First-principles data

At the PBE level, a nanosheet of ScGe<sub>2</sub>SbS<sub>5</sub> (uniaxial strain ε<sub>xx</sub> = +1%, x ∥ shortest lattice vector) shows a calculated smallest direct gap of 0.895 eV. According to PBE0@PBE, Pb<sub>3</sub>TeO<sub>6</sub> (space group P2<sub>1</sub>/m) has a calculated smallest direct gap of 3.080 eV. At the HSE06 level, Al<sub>2</sub>CS (space group P3m1) shows a calculated smallest direct gap of 3.335 eV. At the HSE06@PBE level, K2AuAs (space group Cmcm) (-2% biaxial strain in the (001) plane) shows a calculated smallest direct gap of 1.537 eV. At the B3LYP level, ordered Sn<sub>0.1</sub>Si<sub>0.4</sub>Ge<sub>0.5</sub> (space group I-4m2) shows a calculated smallest direct gap of 1.364 eV. According to PBE0, LaYCr<sub>2</sub>O<sub>6</sub> (space group R3) has a calculated smallest direct gap of 5.213 eV and a largest spin moment on one atom of 2.834 μB. According to HSE06@PBE, ordered Sn<sub>1.5</sub>Ge<sub>0.5</sub>SiN<sub>4</sub> (space group Imm2) (applied [001]–[010] shear of +2.25%) has a calculated smallest direct gap of 2.026 eV. According to RPBE, InGa<sub>5</sub>N<sub>6</sub> (space group P31m) (under biaxial strain of -2% in the (10-10) plane) has a calculated smallest direct gap of 1.706 eV. At the r2SCAN level, LaYAl<sub>2</sub>O<sub>6</sub> (space group P-3m1) shows a calculated smallest direct gap of 4.260 eV. According to rev-vdW-DF2, SiSbAsO<sub>7</sub> (space group P6<sub>3</sub>) (under 20 GPa pressure) has a calculated smallest direct gap of 2.313 eV. According to GW (G0W0@PBE), ordered Na<sub>0.75</sub>Li<sub>0.25</sub>S (space group P-6m2) (uniaxial [0001] strain of -1%) has a calculated smallest direct gap of 2.847 eV. At the GW (G0W0@PBE) level, ordered In<sub>0.5</sub>Al<sub>0.5</sub>P (space group P3m1) ((11-20)-plane biaxial strain: +2%, cell clamped out of plane) shows a calculated smallest direct gap of 1.992 eV. When In0.5Al0.5P (zincblende random alloy, F-43m) is measured, the smallest direct gap is 2.6 eV (film, low-temperature optical absorption). At the PBE+D3 level, CdI2-type SnSe<sub>2</sub> (uniaxial [11-20] strain of +1.5%) shows a calculated smallest direct gap of 0.558 eV. In experiments on unstrained SnSe2 (CdI2 type (C6), P-3m1), the smallest direct gap is 1.62 eV (direct transition, optical absorption). At the HSEsol level, ordered In<sub>0.6</sub>Al<sub>0.4</sub>As (space group Imm2) (lattice parameters set to In<sub>3</sub>Al<sub>2</sub>P<sub>5</sub> values) shows a calculated smallest direct gap of 1.919 eV. At the GW (G0W0@PBE) level, MgS2 (space group R-3m) (started as C2/m) shows a calculated smallest direct gap of 2.431 eV. At the AM05 level, HfSiO<sub>4</sub> (space group Ima2) (uniaxial [100] strain of +0.5%) shows a calculated smallest direct gap of 5.038 eV. According to HSE06@PBE, Mo4S6SeTe (space group Pm) (+1.5% shear strain between [010] and [001]) has a calculated smallest direct gap of 1.647 eV. According to HSE06@PBE, elpasolite Cs2KInF6 (space group Fm-3m) has a calculated smallest direct gap of 7.693 eV. At the WC level, ordered SnSe<sub>0.2</sub>Te<sub>0.8</sub> (space group C2/m) (lattice parameters set to Pb<sub>5</sub>SeTe<sub>4</sub> values) (remark: doubtful: the gap is so narrow that the bands may be crossed or inverted) shows a calculated smallest direct gap of 0.103 eV. At the rev-vdW-DF2 level, ScGe<sub>2</sub>SbSe<sub>5</sub> (space group P3m1) shows a calculated smallest direct gap of 0.651 eV. According to PBE, Cs<sub>2</sub>NaBr<sub>3</sub> (space group P-3m1) has a calculated smallest direct gap of 4.138 eV. At the HSE06@PBE level, a 2D slab of GeBiSbTe4 (biaxially strained in plane by +0.5%) shows a calculated smallest direct gap of 0.902 eV. According to AM05, NaCl-type CdS has a calculated smallest direct gap of 1.909 eV. Experiment gives CdS (P63mc) a band gap of 2.4 eV (295 K). At the PBEsol+D3(BJ) level, ordered In<sub>0.5</sub>Al<sub>0.5</sub>Sb (space group P3m1) shows a calculated smallest direct gap of 0.316 eV. At the HSE06@PBE level, Na2SeCl3I3 (space group R3m) (at 2 GPa) shows a calculated smallest direct gap of 1.601 eV. According to WC, TlInS<sub>2</sub>-III (remark: doubtful: the gap is so narrow that the bands may be crossed or inverted) has a calculated smallest direct gap of 1.049 eV. Experiment gives TlInS2 (monoclinic layered, C2/c) a smallest direct gap of 2.28 eV (300 K, optical measurements). At the HSE06@PBE level, Sn2InTaO6 (space group P4/mmm) (on the lattice of Pb2InTaO6) shows a calculated smallest direct gap of 2.827 eV. According to HSE06@PBE, Mg<sub>2</sub>CdZn<sub>3</sub>O<sub>6</sub> (space group P3m1) ((11-20)-plane biaxial strain: +2%, cell clamped out of plane) has a calculated smallest direct gap of 2.555 eV. At the PBE level, InGaAl4Sb6 (space group P3m1, trigonal) shows a calculated smallest direct gap of 0.155 eV. At the GW (G0W0@PBE) level, Al2SeS (space group P-3m1) shows a calculated smallest direct gap of 3.284 eV. According to PBE0, ordered ScIn<sub>0.5</sub>Ga<sub>0.5</sub>O<sub>3</sub> (space group P-3m1) (under biaxial strain of +1.6% in the (0001) plane) has a calculated smallest direct gap of 4.247 eV. According to LDA, Mg<sub>6</sub>S<sub>3</sub>SeTe<sub>2</sub> (space group P3m1) has a calculated smallest direct gap of 1.336 eV.